GaIn in Cmcm, No. 63 | DFT-PBEsol | volume: 21.9 Å³ per atom
Cu3TaS2Te2 in Cmm2, -1.5% uniaxial strain along [010] | HISS+SOC | calculated smallest direct gap: 2.593 eV
MgSi₂ in R3̄m, No. 166 | DFT-PBEsol (remark: without LO-TO splitting) | top optical phonon: 440 cm⁻¹
CoKSe₂ in R3m, No. 160 | DFT-HSE06 | volume: 21.2 Å³ per atom
ScY₃O₆ in R3̄, No. 148 | MACE-MPA-0 (machine-learned potential) | energy of formation: -3.71 eV per atom
barium pyrophosphate (Ba₂P₂O₇) in C2/m, No. 12 | DD-RSH-CAM | calculated smallest direct gap: 9.258 eV
TlPbCsCl₆ in P312, No. 149, +2% (112̄0) biaxial strain | DFT-HSE06 | calculated smallest direct gap: 3.144 eV
CoAgP in P4/nmm, No. 129 | DFT-HSE06 (remark: without LO-TO splitting) | top optical phonon: 359 cm⁻¹
Nb₅V₃ in P4/mmm, No. 123 | DFT-r2SCAN | density of states within about 0.2 eV of the Fermi level: 1.604 states/eV per atom
MgBaC₂O₆ in R3̄, No. 148 | OFR2 | calculated band gap: 4.45 eV
SnS2 in Pna21 | DFT-PBEsol | static permittivity: 10.4 [experiment: SnS2 (P-3m1): static permittivity = 17.8 (in the basal plane)]
V₂MoTa₃C₆ in P4mm, No. 99 | OFR2 | volume: 10.3 Å³ per atom
SnZnLi₂Se₂Te₂ in C2, No. 5 | r2SCAN+rVV10 | hole mass (harmonic mean over directions): 0.482 m_e
GaHf₄Si in I422, No. 97 | DFT-r2SCAN | energy of formation: -0.63 eV per atom
ZnPtHfMg in F4̄3m, No. 216, external pressure of 10 GPa | DFT-r2SCAN | lattice constant a: 6.325 Å | density: 12.16 g/cm³ | mean distance to the nearest neighbour: 2.739 Å | shortest distance from Zn to its first shell of neighbours: 2.739 Å | longest distance from Zn to its first shell of neighbours: 2.739 Å | change in volume: -6.292 %
YScSi in P4/nmm | DFT-PBEsol | energy of formation: -0.69 eV per atom
vanadium monoboride (VB) in Pnma, No. 62 | HISS | lowest optical phonon at the zone centre (negative if imaginary): 262.5 cm⁻¹
In₂SbBi in I4̄2d, No. 122 | PET-OMAD-S (machine-learned potential) | shear modulus (Hill average): 18.04 GPa | Young's modulus (Hill average): 46.46 GPa | elastic constant C11: 52.55 GPa | elastic constant C12: 29.07 GPa | elastic constant C13: 28.44 GPa | elastic constant C33: 51.30 GPa
WZrO₄ in Pc, No. 7 | DFT-PBEsol | volume: 10.9 Å³ per atom
RbMoSeO6 in P312, +2% uniaxial strain along [11-20] | PET-OMat-S (machine-learned potential) | energy relative to the unstrained cell: 1.475 meV/atom | uniaxial stress, positive in tension: 1.564 GPa
delafossite CuYO₂ in R3̄m, No. 166, -1% (112̄0) biaxial strain | DFT-r2SCAN | static permittivity: 10.2
KCsAsF₆ in P3m1, No. 156 | DFT-r2SCAN | density of states within about 0.2 eV of the Fermi level: 0.492 states/eV per atom | shear modulus (Hill average): 8.28 GPa | Young's modulus (Hill average): 20.55 GPa | elastic constant C11: 42.74 GPa | elastic constant C12: 18.41 GPa | elastic constant C13: 8.89 GPa
PtIr₂ in I4/mmm, No. 139 | r2SCAN+SOC | density of states within about 0.2 eV of the Fermi level: 1.179 states/eV per atom | mean Fermi velocity: 4.510 10⁵ m/s
Zn₂Ge in Fm3̄m, No. 225 | DFT-r2SCAN | density of states within about 0.2 eV of the Fermi level: 0.177 states/eV per atom | mean Fermi velocity: 10.44 10⁵ m/s
SnRaF₆ in R3̄, No. 148, external pressure of 3 GPa | DFT-HSE06 | calculated band gap: 7.78 eV
manganese ditelluride (MnTe₂) in P6₃/mmc, No. 194 | DFT-HSE06 (remark: not the ground state) | calculated band gap: 0.00 eV
VRbCl₆ in F4̄3m, No. 216 | DFT-HSE06 | calculated band gap: 2.07 eV
Pb₂SnO₄ in P1, No. 1 | rVV10 | volume: 18.4 Å³ per atom
Mg₆S₅Se in C2/m, No. 12 | LAK | hole mass (harmonic mean over directions): 0.553 m_e
Sc2InAlN4 in Pm, +1% biaxial strain in the (010) plane | DFT-r2SCAN | energy relative to the unstrained cell: 1.727 meV/atom | mean in-plane stress, positive in tension: 2.248 GPa
HgBr₃ in C2, No. 5 | HSE12 (remark: doubtful: it relaxed to a cell whose proportions differ from the given one's by over 8%) | volume: 42.2 Å³ per atom
Al₂GaInN₄ in I4̄, No. 82, -1.5% (001) biaxial strain | CHGNet 0.3.0 (machine-learned potential) | volume: 12.0 Å³ per atom